Relaxed structures from a DFT study of Te on S's site in ZnS (F-43m)

They can include metastable forms and reference structures, such as a clean host or a free molecule. Learned potentials proposed many of the starting structures, and made any amorphous part.

A periodic cell (S26TeZn27), relaxed in r2SCAN:
54
Lattice="-8.0852 0 8.0852 0 8.0852 8.0852 -8.0852 8.0852 0" pbc="T T T"
Zn -2.698 2.698 0.001
Zn -5.388 5.389 0.001
Zn -2.698 0.004 2.694
Zn -5.386 2.701 2.695
Zn -8.082 5.389 2.694
Zn -2.694 5.394 2.699
Zn -0.116 2.819 2.813
Zn -5.27 7.973 2.81
S -4.039 4.042 4.043
S -6.741 6.708 4.071
S -9.46 9.423 4.072
Zn -5.388 0.005 5.383
Zn -8.082 2.698 5.383
Zn -2.693 2.707 5.389
Zn -10.778 5.393 5.389
Zn -5.382 5.396 5.388
Zn -8.083 8.09 5.394
Zn -5.389 10.783 5.394
S -6.742 4.071 6.706
S -9.43 6.735 6.738
S -4.038 6.735 6.736
S -12.095 9.423 6.706
S -6.736 9.43 6.738
S -9.43 12.128 6.737
Zn -5.267 2.82 7.965
Zn -0.115 7.973 7.966
Zn -8.082 5.399 8.085
Zn -2.692 5.395 8.078
Zn -10.773 8.091 8.085
Zn -5.386 8.088 8.082
Zn -8.085 10.786 8.082
S -9.46 4.071 9.424
S -12.096 6.707 9.425
S -6.735 6.737 9.432
Te -14.819 9.438 9.431
S -9.428 9.43 9.432
S -4.04 9.431 9.433
S -6.735 12.125 9.432
S -12.093 12.157 9.442
S -9.458 14.792 9.44
Zn -5.389 5.4 10.778
Zn -8.085 8.087 10.782
Zn -10.773 10.782 10.777
S -9.432 6.734 12.129
S -6.734 9.431 12.126
S -9.431 12.125 12.127
S -12.124 14.819 12.128
S -12.096 9.439 12.156
S -14.811 12.157 12.159
Zn -8.088 5.395 13.475
Zn -10.779 8.085 13.474
S -9.459 9.439 14.793
S -12.124 12.125 14.822
S -14.811 14.792 14.795

A periodic cell (S26TeZn27, charge +2), relaxed in r2SCAN:
54
Lattice="-8.0852 0 8.0852 0 8.0852 8.0852 -8.0852 8.0852 0" pbc="T T T"
Zn -2.701 5.401 2.712
Zn -0.132 2.888 2.832
Zn -5.257 7.972 2.828
S -4.038 4.021 4.042
S -9.435 9.411 4.048
S -6.742 6.7 4.066
Zn -2.694 2.709 5.39
Zn -10.777 5.395 5.39
Zn -5.369 5.401 5.381
Zn -0.017 5.402 5.397
Zn -8.069 8.087 5.405
Zn -5.385 10.779 5.406
S -6.751 4.071 6.7
S -9.434 6.739 6.733
S -4.036 6.726 6.734
S -12.119 9.411 6.731
S -6.731 9.424 6.74
S -9.431 12.106 6.736
Zn -5.252 2.888 7.948
Zn -0.129 7.974 7.95
Zn -8.083 5.417 8.084
Zn -2.684 5.402 8.065
Zn -10.763 8.088 8.098
Zn -5.386 8.088 8.083
Zn -8.079 10.779 8.088
Zn -2.709 10.78 8.082
Zn -5.39 13.466 8.087
S -9.465 4.07 9.415
S -12.101 6.702 9.423
S -6.735 6.734 9.432
Te -14.82 9.428 9.431
S -9.427 9.425 9.436
S -4.042 9.425 9.429
S -6.735 12.116 9.431
S -9.453 14.785 9.441
S -12.088 12.156 9.45
Zn -5.387 5.419 10.78
Zn -8.084 8.088 10.78
Zn -2.707 8.088 10.766
Zn -10.763 10.778 10.782
Zn -5.392 10.779 10.775
Zn -8.079 13.465 10.777
S -9.433 6.725 12.129
S -6.738 9.425 12.125
S -9.433 12.125 12.128
S -12.119 14.824 12.132
S -12.094 9.437 12.159
S -14.802 12.157 12.165
Zn -10.778 8.086 13.474
Zn -5.402 8.088 13.458
Zn -8.085 10.781 13.458
S -9.462 9.438 14.789
S -12.123 12.126 14.821
S -14.81 14.785 14.798

A periodic cell (S26TeZn27, charge +2, atomic moments summing to 1.5 μB), relaxed in r2SCAN with forces of up to 0.10 eV/Å left:
54
Lattice="-8.0852 0 8.0852 0 8.0852 8.0852 -8.0852 8.0852 0" pbc="T T T"
Zn -2.698 5.397 2.71
Zn -0.164 2.863 2.848
Zn -5.233 7.973 2.85
S -4.042 4.038 4.04
S -6.742 6.713 4.062
S -9.455 9.412 4.069
Zn -2.692 2.726 5.388
Zn -10.778 5.393 5.39
Zn -5.373 5.397 5.385
Zn -0.014 5.396 5.391
Zn -8.074 8.089 5.412
Zn -2.694 8.065 5.388
Zn -5.386 10.774 5.417
S -6.755 4.064 6.708
S -9.433 6.733 6.734
S -4.042 6.729 6.743
S -12.098 9.412 6.711
S -6.734 9.428 6.742
S -9.424 12.124 6.743
Zn -5.232 2.865 7.915
Zn -0.162 7.97 7.917
Zn -8.081 5.418 8.086
Zn -2.69 5.396 8.067
Zn -10.755 8.09 8.093
Zn -5.392 8.091 8.089
Zn -8.076 10.781 8.091
Zn -2.719 10.777 8.085
Zn -5.389 13.462 8.093
S -9.459 4.064 9.411
S -12.104 6.713 9.424
S -6.735 6.734 9.432
Te -14.818 9.426 9.432
S -9.424 9.428 9.432
S -4.044 9.428 9.433
S -6.734 12.123 9.432
S -9.446 14.8 9.445
S -12.099 12.142 9.453
Zn -5.392 5.418 10.776
Zn -8.079 8.091 10.776
Zn -2.717 8.092 10.773
Zn -10.75 10.774 10.783
Zn -5.392 10.782 10.775
Zn -8.073 13.461 10.778
S -9.425 6.729 12.125
S -6.734 9.428 12.123
S -9.43 12.13 12.127
S -12.122 14.817 12.13
S -12.085 9.444 12.166
S -14.8 12.142 12.152
Zn -5.394 8.091 13.45
Zn -8.082 10.778 13.447
S -9.471 9.447 14.781
S -12.125 12.129 14.823
S -14.807 14.799 14.806

A periodic cell (S26TeZn27, charge +1, atomic moments summing to 0.7 μB), relaxed in r2SCAN:
54
Lattice="-8.0852 0 8.0852 0 8.0852 8.0852 -8.0852 8.0852 0" pbc="T T T"
Zn -2.699 5.399 2.708
Zn -0.126 2.865 2.824
Zn -5.261 7.97 2.823
S -4.038 4.029 4.043
S -6.743 6.705 4.068
S -9.443 9.416 4.056
Zn -2.692 2.71 5.388
Zn -10.779 5.394 5.39
Zn -5.374 5.4 5.383
Zn -0.012 5.399 5.395
Zn -8.072 8.087 5.403
Zn -2.693 8.083 5.388
Zn -5.386 10.778 5.402
S -6.747 4.072 6.702
S -9.431 6.737 6.735
S -4.038 6.73 6.736
S -12.111 9.417 6.723
S -6.733 9.428 6.74
S -9.431 12.114 6.737
Zn -5.258 2.867 7.954
Zn -0.125 7.972 7.955
Zn -8.08 5.41 8.086
Zn -2.687 5.4 8.07
Zn -10.764 8.087 8.094
Zn -5.387 8.088 8.083
Zn -8.081 10.781 8.087
Zn -2.705 10.778 8.083
Zn -5.39 13.468 8.087
S -9.463 4.071 9.419
S -12.099 6.706 9.424
S -6.735 6.736 9.433
Te -14.819 9.429 9.432
S -9.428 9.428 9.433
S -4.042 9.428 9.431
S -6.735 12.121 9.431
S -12.089 12.156 9.446
S -9.455 14.79 9.441
Zn -5.389 5.41 10.777
Zn -8.085 8.088 10.78
Zn -2.707 8.088 10.769
Zn -10.765 10.778 10.782
Zn -5.391 10.781 10.777
Zn -8.08 13.467 10.777
S -9.431 6.729 12.128
S -6.736 9.428 12.125
S -9.432 12.127 12.13
S -12.123 14.823 12.129
S -12.095 9.438 12.158
S -14.806 12.157 12.162
Zn -5.398 8.088 13.46
Zn -8.084 10.778 13.461
S -9.461 9.438 14.79
S -12.123 12.126 14.822
S -14.811 14.79 14.797

A periodic cell (S63TeZn64), relaxed in r2SCAN:
128
Lattice="-10.7802 0 10.7802 0 10.7802 10.7802 -10.7802 10.7802 0" pbc="T T T"
Zn -5.392 2.697 2.697
Zn -8.084 5.389 2.696
Zn -2.719 5.416 2.697
Zn -5.369 8.066 2.696
Zn -0.126 2.825 2.82
Zn -7.961 10.66 2.818
S -4.045 4.045 4.045
S -6.735 6.735 4.045
S -9.438 9.392 4.083
S -12.169 12.122 4.084
Zn -8.083 2.697 5.388
Zn -2.717 2.7 5.412
Zn -5.391 5.392 5.389
Zn -0.002 5.416 5.413
Zn -13.476 8.084 5.391
Zn -8.083 8.067 5.411
Zn -2.696 8.087 5.39
Zn -10.78 10.782 5.397
Zn -5.368 10.781 5.412
Zn -8.087 13.475 5.399
S -6.735 4.045 6.736
S -9.443 6.738 6.736
S -4.042 6.736 6.738
S -12.13 9.429 6.74
S -6.735 9.43 6.739
S -14.822 12.117 6.737
S -9.433 12.126 6.743
S -12.13 14.825 6.74
Zn -5.368 2.7 8.062
Zn -13.476 5.392 8.084
Zn -8.083 5.417 8.061
Zn -2.694 5.391 8.086
Zn -16.169 8.085 8.084
Zn -10.783 8.087 8.085
Zn -5.39 8.087 8.085
Zn -0.002 8.067 8.064
Zn -13.475 10.778 8.085
Zn -8.084 10.779 8.087
Zn -2.717 10.781 8.062
Zn -10.782 13.477 8.087
Zn -5.391 13.479 8.086
Zn -8.083 16.17 8.086
S -9.438 4.085 9.389
S -12.13 6.739 9.43
S -6.734 6.739 9.43
S -14.82 9.429 9.43
S -9.434 9.43 9.432
S -4.044 9.429 9.43
S -17.476 12.122 9.39
S -12.128 12.125 9.432
S -6.737 12.127 9.433
S -14.82 14.825 9.431
S -9.431 14.821 9.432
S -12.129 17.516 9.431
Zn -7.958 2.826 10.653
Zn -0.124 10.661 10.656
Zn -10.78 5.4 10.781
Zn -5.366 5.416 10.778
Zn -13.475 8.087 10.777
Zn -8.084 8.088 10.779
Zn -2.716 8.067 10.778
Zn -16.163 10.783 10.78
Zn -10.78 10.781 10.78
Zn -5.392 10.78 10.779
Zn -13.473 13.478 10.778
Zn -8.086 13.476 10.781
Zn -2.704 13.475 10.782
Zn -10.782 16.169 10.778
Zn -5.391 16.17 10.777
Zn -8.086 18.858 10.781
S -12.171 4.085 12.122
S -14.824 6.738 12.117
S -9.433 6.742 12.128
S -17.477 9.391 12.122
S -12.128 9.43 12.126
S -6.736 9.43 12.13
Te -20.211 12.134 12.127
S -14.817 12.126 12.128
S -9.432 12.125 12.128
S -4.047 12.126 12.129
S -12.128 14.822 12.129
S -6.737 14.821 12.127
S -17.474 14.866 12.134
S -14.821 17.518 12.138
S -9.433 17.511 12.128
S -12.167 20.171 12.133
Zn -8.086 5.4 13.475
Zn -10.782 8.088 13.477
Zn -5.39 8.087 13.478
Zn -13.473 10.779 13.477
Zn -8.085 10.781 13.475
Zn -2.702 10.782 13.475
Zn -16.162 13.475 13.474
Zn -10.78 13.476 13.475
Zn -13.474 16.171 13.478
Zn -10.779 18.859 13.474
S -12.13 6.739 14.826
S -14.821 9.429 14.826
S -9.431 9.431 14.824
S -12.128 12.128 14.824
S -6.737 12.125 14.824
S -14.82 14.824 14.825
S -9.434 14.822 14.823
S -17.515 17.519 14.826
S -12.129 17.514 14.825
S -14.825 20.209 14.826
S -17.476 12.133 14.865
S -20.207 14.865 14.867
Zn -8.082 8.087 16.17
Zn -10.782 10.779 16.168
Zn -5.39 10.779 16.17
Zn -13.475 13.479 16.169
Zn -16.169 16.172 16.172
Zn -10.783 16.171 16.169
S -12.131 9.429 17.516
S -14.823 12.137 17.518
S -9.432 12.126 17.513
S -17.515 14.824 17.521
S -12.13 14.824 17.515
S -20.202 17.518 17.52
S -14.822 17.516 17.518
S -17.514 20.209 17.516
Zn -8.086 10.782 18.857
Zn -10.779 13.476 18.856
S -12.17 12.133 20.171
S -14.825 14.824 20.211
S -17.515 17.513 20.211
S -20.207 20.171 20.173

A periodic cell (S63TeZn64, charge +1, atomic moments summing to 0.8 μB), relaxed in r2SCAN:
128
Lattice="-10.7802 0 10.7802 0 10.7802 10.7802 -10.7802 10.7802 0" pbc="T T T"
Zn -8.084 5.387 2.697
Zn -2.726 5.424 2.703
Zn -5.368 8.063 2.703
Zn -0.128 2.864 2.825
Zn -7.948 10.657 2.835
S -4.043 4.039 4.045
S -6.734 6.731 4.046
S -9.437 9.39 4.084
S -12.15 12.121 4.066
Zn -2.714 2.704 5.409
Zn -5.39 5.392 5.39
Zn -0.008 5.425 5.422
Zn -13.476 8.084 5.391
Zn -8.077 8.062 5.414
Zn -2.697 8.087 5.392
Zn -10.773 10.782 5.403
Zn -5.362 10.777 5.419
Zn -8.082 13.475 5.406
S -6.734 4.039 6.737
S -9.444 6.737 6.735
S -4.042 6.73 6.738
S -12.13 9.432 6.738
S -6.733 9.426 6.739
S -14.822 12.116 6.738
S -9.431 12.126 6.743
S -12.13 14.82 6.739
Zn -5.372 2.704 8.067
Zn -13.477 5.392 8.083
Zn -8.077 5.424 8.054
Zn -2.695 5.392 8.086
Zn -16.169 8.084 8.084
Zn -10.781 8.089 8.085
Zn -5.388 8.087 8.083
Zn -0.008 8.063 8.063
Zn -13.472 10.779 8.089
Zn -8.081 10.777 8.089
Zn -2.723 10.777 8.057
Zn -10.78 13.477 8.09
Zn -5.391 13.478 8.087
Zn -8.083 16.169 8.089
S -9.443 4.089 9.387
S -12.133 6.743 9.427
S -6.733 6.736 9.429
S -14.823 9.432 9.431
S -9.433 9.429 9.432
S -4.043 9.426 9.429
S -17.495 12.121 9.41
S -12.128 12.123 9.433
S -6.737 12.126 9.432
S -14.822 14.82 9.431
S -9.431 14.82 9.432
S -12.13 17.511 9.43
Zn -0.137 10.658 10.641
Zn -7.957 2.864 10.651
Zn -10.783 5.415 10.777
Zn -5.359 5.424 10.773
Zn -13.476 8.089 10.779
Zn -8.082 8.091 10.777
Zn -2.717 8.063 10.772
Zn -16.158 10.782 10.787
Zn -10.779 10.781 10.782
Zn -5.393 10.778 10.777
Zn -13.47 13.476 10.78
Zn -8.086 13.475 10.781
Zn -2.71 13.475 10.778
Zn -10.782 16.167 10.779
Zn -5.394 16.169 10.778
Zn -8.087 18.856 10.782
S -12.172 4.088 12.118
S -14.826 6.737 12.116
S -9.432 6.741 12.129
S -17.478 9.391 12.124
S -12.128 9.429 12.127
S -6.736 9.429 12.13
Te -20.212 12.122 12.128
S -14.817 12.126 12.13
S -9.432 12.124 12.128
S -4.047 12.126 12.127
S -12.128 14.82 12.129
S -6.737 14.82 12.127
S -17.472 14.869 12.138
S -14.819 17.518 12.14
S -9.432 17.51 12.128
S -12.166 20.171 12.132
Zn -8.082 5.415 13.479
Zn -10.783 8.091 13.479
Zn -5.389 8.09 13.477
Zn -13.472 10.778 13.479
Zn -8.086 10.781 13.475
Zn -2.707 10.782 13.468
Zn -16.155 13.475 13.479
Zn -10.78 13.475 13.475
Zn -5.395 13.477 13.476
Zn -13.472 16.169 13.478
Zn -10.778 18.855 13.474
S -12.131 6.736 14.827
S -14.821 9.426 14.827
S -9.431 9.429 14.825
S -12.128 12.126 14.824
S -6.736 12.123 14.824
S -14.819 14.825 14.826
S -9.434 14.82 14.824
S -17.511 17.524 14.829
S -12.129 17.515 14.825
S -14.821 20.213 14.826
S -17.471 12.134 14.871
S -20.202 14.87 14.87
Zn -8.084 8.089 16.171
Zn -10.784 10.778 16.168
Zn -5.393 10.779 16.167
Zn -13.474 13.478 16.169
Zn -8.085 13.477 16.166
Zn -16.168 16.172 16.173
Zn -10.782 16.169 16.167
S -12.132 9.425 17.517
S -14.822 12.138 17.519
S -9.433 12.126 17.513
S -17.515 14.825 17.523
S -12.13 14.825 17.514
S -20.201 17.517 17.522
S -14.822 17.518 17.518
S -17.515 20.212 17.519
Zn -10.783 13.475 18.85
Zn -8.092 10.782 18.853
S -12.174 12.135 20.166
S -14.826 14.825 20.211
S -17.515 17.515 20.212
S -20.208 20.17 20.173

A periodic cell (S26TeZn27), relaxed in HSE06:
54
Lattice="-8.0852 0 8.0852 0 8.0852 8.0852 -8.0852 8.0852 0" pbc="T T T"
Zn -2.698 2.698 0.001
Zn -5.388 5.389 0.001
Zn -2.698 0.004 2.694
Zn -5.386 2.701 2.695
Zn -8.082 5.389 2.694
Zn -2.694 5.394 2.699
Zn -0.116 2.819 2.813
Zn -5.27 7.973 2.81
S -4.039 4.042 4.043
S -6.741 6.708 4.071
S -9.46 9.423 4.072
Zn -5.388 0.005 5.383
Zn -8.082 2.698 5.383
Zn -2.693 2.707 5.389
Zn -10.778 5.393 5.389
Zn -5.382 5.396 5.388
Zn -8.083 8.09 5.394
Zn -5.389 10.783 5.394
S -6.742 4.071 6.706
S -9.43 6.735 6.738
S -4.038 6.735 6.736
S -12.095 9.423 6.706
S -6.736 9.43 6.738
S -9.43 12.128 6.737
Zn -5.267 2.82 7.965
Zn -0.115 7.973 7.966
Zn -8.082 5.399 8.085
Zn -2.692 5.395 8.078
Zn -10.773 8.091 8.085
Zn -5.386 8.088 8.082
Zn -8.085 10.786 8.082
S -9.46 4.071 9.424
S -12.096 6.707 9.425
S -6.735 6.737 9.432
Te -14.819 9.438 9.431
S -9.428 9.43 9.432
S -4.04 9.431 9.433
S -6.735 12.125 9.432
S -12.093 12.157 9.442
S -9.458 14.792 9.44
Zn -5.389 5.4 10.778
Zn -8.085 8.087 10.782
Zn -10.773 10.782 10.777
S -9.432 6.734 12.129
S -6.734 9.431 12.126
S -9.431 12.125 12.127
S -12.124 14.819 12.128
S -12.096 9.439 12.156
S -14.811 12.157 12.159
Zn -8.088 5.395 13.475
Zn -10.779 8.085 13.474
S -9.459 9.439 14.793
S -12.124 12.125 14.822
S -14.811 14.792 14.795

A periodic cell (S26TeZn27, charge +1, net moment 1 μB), relaxed in HSE06 with forces of up to 0.12 eV/Å left:
54
Lattice="-8.0852 0 8.0852 0 8.0852 8.0852 -8.0852 8.0852 0" pbc="T T T"
Zn -2.704 5.398 2.711
Zn -0.144 2.929 2.843
Zn -5.242 7.944 2.845
S -4.039 4.018 4.042
S -9.419 9.412 4.031
S -6.75 6.702 4.064
Zn -2.693 2.703 5.387
Zn -10.777 5.393 5.389
Zn -5.371 5.398 5.376
Zn -0.014 5.394 5.397
Zn -8.062 8.083 5.409
Zn -2.697 8.073 5.385
Zn -5.379 10.772 5.41
S -6.763 4.079 6.696
S -9.436 6.746 6.731
S -4.039 6.723 6.737
S -12.134 9.414 6.747
S -6.73 9.426 6.74
S -9.432 12.103 6.737
Zn -5.243 2.928 7.934
Zn -0.141 7.949 7.934
Zn -8.085 5.428 8.082
Zn -2.684 5.395 8.069
Zn -10.759 8.083 8.105
Zn -5.383 8.085 8.081
Zn -8.077 10.774 8.088
Zn -2.711 10.771 8.073
Zn -5.392 13.456 8.086
S -9.47 4.076 9.404
S -12.104 6.703 9.418
S -6.735 6.74 9.431
Te -14.815 9.399 9.44
S -9.427 9.428 9.435
S -4.04 9.429 9.427
S -6.734 12.116 9.431
S -9.45 14.788 9.443
S -12.089 12.158 9.463
Zn -5.386 5.43 10.78
Zn -8.087 8.085 10.782
Zn -2.712 8.083 10.756
Zn -10.758 10.771 10.788
Zn -5.394 10.773 10.773
Zn -8.079 13.455 10.774
S -9.429 6.725 12.128
S -6.74 9.428 12.125
S -9.433 12.129 12.129
S -12.117 14.831 12.134
S -12.096 9.438 12.157
S -14.787 12.16 12.165
Zn -5.408 8.084 13.453
Zn -8.093 10.773 13.454
S -9.463 9.433 14.786
S -12.121 12.13 14.819
S -14.808 14.786 14.797

A periodic cell (S26TeZn27, charge +2, net moment 2 μB), relaxed in HSE06:
54
Lattice="-8.0852 0 8.0852 0 8.0852 8.0852 -8.0852 8.0852 0" pbc="T T T"
Zn -8.063 5.37 2.693
Zn -2.696 5.395 2.714
Zn -0.23 2.923 2.904
Zn -5.187 7.95 2.9
S -4.043 4.032 4.039
S -6.736 6.717 4.062
S -9.448 9.396 4.065
Zn -2.691 2.736 5.39
Zn -10.777 5.394 5.391
Zn -5.368 5.394 5.388
Zn -0.019 5.394 5.39
Zn -8.062 8.08 5.428
Zn -2.693 8.059 5.389
Zn -5.379 10.768 5.433
S -6.77 4.053 6.709
S -9.431 6.733 6.737
S -4.042 6.729 6.745
S -12.103 9.396 6.718
S -6.734 9.428 6.744
S -9.42 12.119 6.747
Zn -5.179 2.923 7.849
Zn -0.222 7.942 7.855
Zn -8.076 5.429 8.088
Zn -2.69 5.394 8.062
Zn -10.739 8.081 8.103
Zn -5.393 8.092 8.089
Zn -8.07 10.774 8.097
Zn -2.74 10.775 8.08
Zn -5.39 13.456 8.102
S -9.456 4.054 9.396
S -12.107 6.72 9.43
S -6.736 6.74 9.432
Te -14.815 9.409 9.437
S -9.424 9.427 9.433
S -4.046 9.428 9.433
S -6.733 12.127 9.433
S -9.435 14.81 9.445
S -12.109 12.125 9.465
Zn -5.398 5.429 10.771
Zn -8.078 8.093 10.775
Zn -2.734 8.087 10.766
Zn -10.733 10.767 10.789
Zn -5.396 10.778 10.77
S -9.422 6.729 12.124
S -6.733 9.428 12.122
S -14.79 12.126 12.145
S -9.428 12.144 12.12
S -12.125 14.814 12.125
S -12.076 9.454 12.176
Zn -5.4 8.085 13.432
Zn -8.087 10.776 13.427
S -9.478 9.465 14.774
S -12.131 12.143 14.825
S -14.808 14.808 14.815

A periodic cell (S26TeZn27), relaxed in DD-RSH-CAM:
54
Lattice="-8.0852 0 8.0852 0 8.0852 8.0852 -8.0852 8.0852 0" pbc="T T T"
Zn -2.698 2.698 0.001
Zn -5.388 5.389 0.001
Zn -2.698 0.004 2.694
Zn -5.386 2.701 2.695
Zn -8.082 5.389 2.694
Zn -2.694 5.394 2.699
Zn -0.116 2.819 2.813
Zn -5.27 7.973 2.81
S -4.039 4.042 4.043
S -6.741 6.708 4.071
S -9.46 9.423 4.072
Zn -5.388 0.005 5.383
Zn -8.082 2.698 5.383
Zn -2.693 2.707 5.389
Zn -10.778 5.393 5.389
Zn -5.382 5.396 5.388
Zn -8.083 8.09 5.394
Zn -5.389 10.783 5.394
S -6.742 4.071 6.706
S -9.43 6.735 6.738
S -4.038 6.735 6.736
S -12.095 9.423 6.706
S -6.736 9.43 6.738
S -9.43 12.128 6.737
Zn -5.267 2.82 7.965
Zn -0.115 7.973 7.966
Zn -8.082 5.399 8.085
Zn -2.692 5.395 8.078
Zn -10.773 8.091 8.085
Zn -5.386 8.088 8.082
Zn -8.085 10.786 8.082
S -9.46 4.071 9.424
S -12.096 6.707 9.425
S -6.735 6.737 9.432
Te -14.819 9.438 9.431
S -9.428 9.43 9.432
S -4.04 9.431 9.433
S -6.735 12.125 9.432
S -12.093 12.157 9.442
S -9.458 14.792 9.44
Zn -5.389 5.4 10.778
Zn -8.085 8.087 10.782
Zn -10.773 10.782 10.777
S -9.432 6.734 12.129
S -6.734 9.431 12.126
S -9.431 12.125 12.127
S -12.124 14.819 12.128
S -12.096 9.439 12.156
S -14.811 12.157 12.159
Zn -8.088 5.395 13.475
Zn -10.779 8.085 13.474
S -9.459 9.439 14.793
S -12.124 12.125 14.822
S -14.811 14.792 14.795

A periodic cell (S26TeZn27, charge +1, net moment 1 μB), relaxed in DD-RSH-CAM with forces of up to 0.12 eV/Å left:
54
Lattice="-8.0852 0 8.0852 0 8.0852 8.0852 -8.0852 8.0852 0" pbc="T T T"
Zn -2.707 5.399 2.71
Zn -0.154 2.953 2.853
Zn -5.222 7.925 2.865
S -4.038 4.017 4.043
S -9.412 9.407 4.023
S -6.758 6.701 4.065
Zn -2.693 2.696 5.387
Zn -10.777 5.391 5.389
Zn -5.371 5.398 5.373
Zn -0.014 5.394 5.401
Zn -8.061 8.081 5.414
Zn -2.697 8.07 5.386
Zn -5.377 10.771 5.415
S -6.773 4.085 6.69
S -9.439 6.747 6.729
S -4.04 6.723 6.738
S -6.73 9.428 6.742
S -9.434 12.102 6.736
S -12.142 9.409 6.755
Zn -5.234 2.953 7.925
Zn -0.161 7.929 7.913
Zn -8.086 5.432 8.081
Zn -2.681 5.396 8.069
Zn -10.754 8.082 8.107
Zn -5.383 8.084 8.081
Zn -8.077 10.774 8.088
Zn -2.715 10.771 8.071
Zn -5.392 13.45 8.086
S -9.475 4.082 9.395
S -12.104 6.702 9.411
S -6.735 6.743 9.431
Te -14.816 9.379 9.44
S -9.425 9.43 9.435
S -4.043 9.431 9.427
S -6.734 12.114 9.431
S -12.084 12.164 9.472
S -9.451 14.788 9.451
Zn -5.385 5.435 10.781
Zn -8.087 8.084 10.782
Zn -2.717 8.081 10.755
Zn -10.753 10.77 10.79
Zn -5.393 10.773 10.773
Zn -8.079 13.449 10.774
S -9.429 6.724 12.128
S -6.74 9.43 12.123
S -9.434 12.131 12.13
S -12.114 14.832 12.136
S -12.092 9.445 12.161
S -14.778 12.166 12.17
Zn -5.41 8.082 13.448
Zn -8.094 10.772 13.449
S -9.467 9.44 14.782
S -12.12 12.132 14.819
S -14.799 14.785 14.796

A periodic cell (S26TeZn27, charge +2, net moment 2 μB), relaxed in DD-RSH-CAM with forces of up to 0.12 eV/Å left:
54
Lattice="-8.0852 0 8.0852 0 8.0852 8.0852 -8.0852 8.0852 0" pbc="T T T"
Zn -8.059 5.368 2.691
Zn -2.695 5.393 2.71
Zn -0.256 2.954 2.926
Zn -5.162 7.931 2.927
S -4.042 4.033 4.04
S -6.738 6.719 4.06
S -9.441 9.39 4.058
Zn -2.691 2.732 5.391
Zn -10.777 5.392 5.391
Zn -5.372 5.392 5.388
Zn -0.012 5.391 5.391
Zn -8.058 8.075 5.433
Zn -2.692 8.057 5.389
Zn -5.377 10.766 5.437
S -6.779 4.055 6.707
S -9.432 6.735 6.736
S -4.041 6.727 6.745
S -12.11 9.391 6.724
S -6.734 9.428 6.744
S -9.421 12.12 6.746
Zn -5.159 2.954 7.823
Zn -0.249 7.928 7.827
Zn -8.076 5.433 8.089
Zn -2.689 5.392 8.068
Zn -10.736 8.078 8.108
Zn -5.391 8.09 8.088
Zn -8.071 10.773 8.096
Zn -2.745 10.775 8.078
Zn -5.392 13.454 8.105
S -9.456 4.054 9.387
S -12.111 6.723 9.429
S -6.736 6.742 9.432
Te -14.809 9.389 9.441
S -9.423 9.428 9.433
S -4.046 9.428 9.432
S -6.733 12.125 9.433
S -9.429 14.816 9.447
S -12.112 12.121 9.471
Zn -5.399 5.431 10.771
Zn -8.079 8.091 10.776
Zn -2.739 8.084 10.763
Zn -10.729 10.765 10.791
Zn -5.395 10.776 10.772
S -9.422 6.726 12.125
S -6.733 9.428 12.121
S -14.782 12.122 12.142
S -9.427 12.149 12.117
S -12.125 14.814 12.125
S -12.073 9.461 12.179
Zn -5.403 8.082 13.428
Zn -8.089 10.776 13.422
S -9.483 9.475 14.769
S -12.134 12.148 14.826
S -14.806 14.814 14.82
